1. Sc2P (P4/nmm): r²SCAN ρ_calc 3.616 g/cc, mean nearest-neighbour distance 2.707 Å, a-axis length 3.902 Å, c 7.292 Å, average distance from the P site to its 9 nearest neighbors 2.796 Å
2. MoRu (Pmma): r²SCAN ρ_calc 11.23 g/cc, mean nearest-neighbour distance 2.675 Å, a-axis length 4.378 Å, unit-cell parameter b 2.815 Å, c 4.725 Å, average distance from the Ru site to its 12 nearest neighbors 2.745 Å
3. InGaAl2N4 (Amm2): r²SCAN ρ_calc 5.154 g/cc, mean nearest-neighbour distance 1.928 Å, a-axis length 3.219 Å, unit-cell parameter b 6.457 Å, c 9.133 Å, average distance from the N site to its 4 nearest neighbors 1.978 Å
4. Pt: r²SCAN ρ_calc 21.19 g/cc, mean nearest-neighbour distance 2.786 Å, a-axis length 3.940 Å, average distance between Pt and its 12 nearest neighbours 2.786 Å [measured: density 21.5 g/cm³ (cubic, 298 K), a = 3.92 Å (cubic)]
5. W5Ru3 (Cmmm): r²SCAN ρ_calc 16.76 g/cc, mean nearest-neighbour distance 2.632 Å, a-axis length 6.639 Å, unit-cell parameter b 8.489 Å, c 4.298 Å, average distance from the W site to its 8 nearest neighbors 2.702 Å
6. B2AsP (Cm): r²SCAN ρ_calc 4.188 g/cc, mean nearest-neighbour distance 1.988 Å, a-axis length 12.26 Å, unit-cell parameter b 3.277 Å, c 5.678 Å, conventional-cell β 117.5 °
7. CS2 (R-3c): r²SCAN+D3(BJ) ρ_calc 1.607 g/cc, mean nearest-neighbour distance 1.551 Å, a-axis length 11.98 Å, c 15.20 Å, average distance from the S site to its first coordination shell 1.551 Å [measured: CS2 (phase not stated): density 1.5539 g/cm³ (157.5 K)]
8. Zn2Al (P-3m1): r²SCAN ρ_calc 5.822 g/cc, mean nearest-neighbour distance 2.664 Å, a-axis length 2.864 Å, c 6.336 Å, average distance from the Al site to its 12 nearest neighbors 2.782 Å
9. Si4C3Ge (P-43m), -0.5% biaxial strain in the (001) plane: r²SCAN ρ_calc 3.651 g/cc, mean nearest-neighbour distance 1.990 Å, shortest C nearest-neighbour distance 1.960 Å, maximum distance from C to its first-shell neighbors 1.963 Å, strain perpendicular to the (001) plane 0.338 %
10. TaMoSSe3 (P3m1): r²SCAN+D3(BJ) ρ_calc 7.324 g/cc, mean nearest-neighbour distance 2.516 Å, a-axis length 3.345 Å, c 12.78 Å, average distance from the Mo site to its 6 nearest neighbors 2.533 Å
11. Cd4TeSe3 (P-43m): GGA-PBEsol ρ_calc 5.690 g/cc, mean nearest-neighbour distance 2.667 Å, a-axis length 6.194 Å, average distance between Te and its 4 nearest neighbours 2.777 Å, average distance between Se and its 4 nearest neighbours 2.652 Å
12. CaAg (Cmcm): r²SCAN ρ_calc 4.586 g/cc, mean nearest-neighbour distance 3.014 Å, average distance from the Ag site to its 2 nearest neighbors 2.844 Å
13. SnHg2Se2Te (Imm2): GGA-PBEsol ρ_calc 7.977 g/cc, mean nearest-neighbour distance 2.737 Å, a-axis length 4.432 Å, unit-cell parameter b 16.25 Å, c 4.657 Å, average distance from the Sn site to its 4 nearest neighbors 2.919 Å
14. Sc2SiGeO7 (Cm): r²SCAN ρ_calc 3.817 g/cc, mean nearest-neighbour distance 1.746 Å, a-axis length 6.527 Å, unit-cell parameter b 8.599 Å, c 4.809 Å, conventional-cell β 102.7 °
15. Ga2AlAs3 (Pmm2): r²SCAN ρ_calc 4.748 g/cc, mean nearest-neighbour distance 2.454 Å, a-axis length 4.012 Å, unit-cell parameter b 12.03 Å, c 5.667 Å, average distance from the As site to its 4 nearest neighbors 2.456 Å
16. ZnGe3O4 (Pmm2): r²SCAN+rVV10 ρ_calc 4.989 g/cc, mean nearest-neighbour distance 1.958 Å, a-axis length 3.950 Å, unit-cell parameter b 6.511 Å, c 4.495 Å, average distance from the Ge site to its 4 nearest neighbors 2.057 Å
17. Be3Hg2ZnTe6 (P3m1): r²SCAN ρ_calc 6.296 g/cc, mean nearest-neighbour distance 2.559 Å, a-axis length 4.234 Å, c 21.39 Å, average distance from the Te site to its first coordination shell 2.608 Å
18. InGa5ScSb7 (R3m): r²SCAN ρ_calc 5.254 g/cc, mean nearest-neighbour distance 2.690 Å, a-axis length 4.408 Å, c 76.66 Å, average distance from the Sc site to its 4 nearest neighbors 2.828 Å
19. YZr2Pt2Rh (I4mm): GGA-PBEsol ρ_calc 11.22 g/cc, mean nearest-neighbour distance 2.815 Å, a-axis length 4.698 Å, c 20.49 Å, average distance between Rh and its 13 nearest neighbours 3.038 Å, average distance between Pt and its 13 nearest neighbours 3.052 Å
20. AgScIrPt (F-43m): r²SCAN ρ_calc 13.66 g/cc, mean nearest-neighbour distance 2.773 Å, a-axis length 6.404 Å, average distance from the Ag site to its 8 nearest neighbors 2.773 Å
21. TaSi3CGe3 (Pmm2): r²SCAN ρ_calc 5.430 g/cc, mean nearest-neighbour distance 2.176 Å, a-axis length 3.810 Å, unit-cell parameter b 7.420 Å, c 5.355 Å, average distance from the Ta site to its 2 nearest neighbors 2.109 Å
22. Yb4Sb2O (I4/mmm): GGA-PBEsol ρ_calc 9.521 g/cc, mean nearest-neighbour distance 2.610 Å, a-axis length 4.587 Å, c 15.78 Å
23. SnCl3 (C2/m), at 4 GPa: r²SCAN+D3(BJ) (remark: doubtful: the cells may differ in a second way, such as a distortion that only some of them made, so their differences needn't come from the stated change) ρ_calc 3.764 g/cc, mean nearest-neighbour distance 2.339 Å, shortest Cl nearest-neighbour distance 2.312 Å, maximum distance from Cl to its first-shell neighbors 2.420 Å, relative volume change -27.66 %
24. ScNiGe (Pnma): r²SCAN ρ_calc 6.324 g/cc, mean nearest-neighbour distance 2.507 Å, a-axis length 6.471 Å, unit-cell parameter b 4.066 Å, c 7.038 Å, average distance from the Sc site to its 11 nearest neighbors 2.874 Å [measured: a = 6.456 Å (Guinier powder X-ray diffraction, on the paper's own axes)]